Compound, Symmetry, System, Functional, Result, experimental value
skutterudite Rh2Ge3Se3, -, -, "AMSET without the carriers' screening of phonons (r2SCAN's bands fitted to HSE06's, with spin-orbit coupling)", "AMSET-calculated hole mobility μh at 600 K 172 cm2/V·s; p-type PF_max (AMSET, 600 K) 11.8 μW/(cm K²); AMSET thermopower at 600 K for 10¹⁹ cm⁻³ hole doping 214 μV K⁻¹; maximum p-type thermoelectric figure of merit at 600 K (assumed κL) 0.48; hole mobility μh at 600 K along the second-highest-mobility axis (AMSET) 164 cm2/V·s; polar optical phonon scattering rate of holes in the pure crystal at 600 K 36.8 per ps", -
Cs2Li2SiO4, No. 2, -, r2SCAN meta-GGA, enthalpy of formation -2.4 eV/atom, -
Th5Ge4S, I4/m, (100) surface, r2SCAN meta-GGA, surface formation energy 1.2 J/m2, -
CrAs, No. 194, -, r2SCAN meta-GGA, V/N 17 Å³/atom, CrAs (Pnma): volume = 15.57 Å³/atom (diffraction)
RbSr(CO3)F, P-6m2, -, r2SCAN meta-GGA, mass density 3.60 g/cc; decomposition energy ΔEd (compound minus competing phases) -9 meV per atom; energy of cohesion 5.40 eV/atom, -
VPt8, No. 139, (211) surface, r2SCAN meta-GGA, workfunction 5.1 eV, -
CdZn3S4, No. 121, temperature: 300, Boltzmann equation in r2SCAN, "directionally averaged lattice contribution to the thermal conductivity at 300 K (DFT, r2SCAN) 13.9 W/(m·K); minimum over directions of the lattice thermal conductivity κl at 300 K from r2SCAN Boltzmann transport 13.20 W/(m·K); max-to-min anisotropy ratio of the phonon thermal conductivity at 300 K from r²SCAN BTE calculations 1.08; average relative linewidth ⟨Γ/ω⟩ at 300 K from the r2SCAN phonon Boltzmann equation 1.49 %; wave-like tunneling fraction of the lattice thermal conductivity at 300 K from the Boltzmann transport equation with r2SCAN 0.91 %", -
Y3C5, No. 123, (101) surface, r2SCAN meta-GGA, workfunction 3.0 eV, -
BaPt5Ge2, No. 71, (103) surface, r2SCAN meta-GGA, surface formation energy 0.9 J/m2, -
marcasite-type RuTe2, No. 58, -, QSGW, calculated VBM–CBM gap 0.9 eV, "RuTe2 (Pa-3): band gap = 0.39 eV (single crystal, optical absorption)"
La2Si3O9, No. 176, -, r2SCAN meta-GGA, electronic dielectric permittivity εel (r2SCAN meta-GGA) 2.98, -
Cu2InAlS4, No. 82, -, "derived from AMSET without the carriers' screening of phonons (r2SCAN's bands fitted to HSE06's, with spin-orbit coupling), and from the phonons' Boltzmann equation (r2SCAN)", maximum n-type thermoelectric figure of merit at 600 K (κL scaled from 300 K) 0.107, -
Ba2SrMoO6, No. 14, -, r2SCAN meta-GGA, total magnetic moment per atom 0.0 Bohr magnetons per atom, -
Ga3PSe3, No. 31, -, "HSE06 with spin-orbit coupling where it matters, averaged at 300 K", HSE06 mean hole effective mass mh* 0.77 mₑ, -
BeP2, No. 15, -, DD-r2SCANH, calculated VBM–CBM gap 1.6 eV, -
Y2InSe, P63/mmc, -, r2SCAN meta-GGA, bulk modulus K 66 GPa, -
Sb8Se3S9, P-1, -, HSE06+D3, calculated smallest direct gap 1.63 eV; mass density 5.28 g/cc; decomposition energy ΔEd (compound minus competing phases) 3 meV per atom, -
Ba3CeSe7, No. 44, -, "AMSET without the carriers' screening of phonons (r2SCAN's bands fitted to HSE06's, with spin-orbit coupling)", electron mobility at 300 K (AMSET) 1 cm2/V·s; maximum n-type power factor at 300 K (AMSET) 0.8 μW/(cm K²); thermoelectric power from AMSET for 10¹⁹ electrons/cm³ at 300 K -479 μV K⁻¹; peak dimensionless figure of merit for electron carriers at 300 K with an assumed phonon thermal conductivity κph 0.02; AMSET electron mobility along the second-best axis at 300 K 0.0 cm2/V·s; inverse electron lifetime due to polar phonons in the impurity-free crystal at 300 K 477.9 per ps, -
A15 Mo3Al, No. 223, -, r2SCAN meta-GGA, shear elastic modulus 130 GPa; tensile modulus 330 GPa, -
Y12Cu5In, No. 71, -, revTPSS, total magnetic moment per atom 0.0 Bohr magnetons per atom, -
Y4CN, No. 12, -, "a learned potential, harmonic, on a structure that the potential relaxed and DFT didn't", "frequency of the softest zone-centre optic mode with a machine-learning interatomic potential (negative when imaginary) 123 cm^-1; highest Γ-point phonon frequency without LO-TO splitting (machine-learning potential) 488 cm^-1; lowest cell-doubling zone-boundary phonon frequency (MLIP, imaginary modes shown as negative) 43 cm^-1; MLIP minimum phonon frequency ω_min (negative if imaginary, otherwise 0) 0 cm^-1; highest phonon wavenumber calculated with a machine-learning force field 505 cm^-1; first moment of the normalised phonon DOS from a machine-learned potential 234 cm^-1", -
HfNbC2, No. 166, -, "the Boltzmann equation for a metal (on r2SCAN's electron-phonon coupling, with PBEsol's spin-orbit correction)", "electron mean free path λ (300 K) 5.1 nm; intrinsic (phonon-limited) resistivity ρ at 300 K 21.56 μΩ cm; electrical resistivity of a square nanowire 8 nm wide at 300 K (r2SCAN, with any SOC correction) 34.6 μΩ cm; Drude relaxation time at 300 K (r2SCAN, with any spin-orbit correction) 6.7 fs; ρ_max/ρ_min over directions (r2SCAN, SOC-corrected where applicable) 1.14; r2SCAN electron-phonon resistivity at 300 K in the lowest-resistivity direction, including any SOC correction 19.77 μΩ cm", -
NdCu4Be, No. 187, (11-22) surface, r2SCAN meta-GGA, workfunction 3.6 eV, -
Lu2TiO5, Ama2, -, r2SCAN meta-GGA, total magnetic moment per atom 0.0 Bohr magnetons per atom, -